DFT results

[LDA] hexagonal LaGa2 (space group P6/mmm, hexagonal), O_i×, supercell of 24 atoms, under gallium-rich conditions (remark: doubtful: it includes the strain energy of another functional's geometry): defect formation energy = -3.94 eV
[PBEsol] CaF2-type cobalt disilicide: mean atomic volume = 12.5 Å³ per atom; vs lab value: volume 12.87 Å³/atom (diffraction)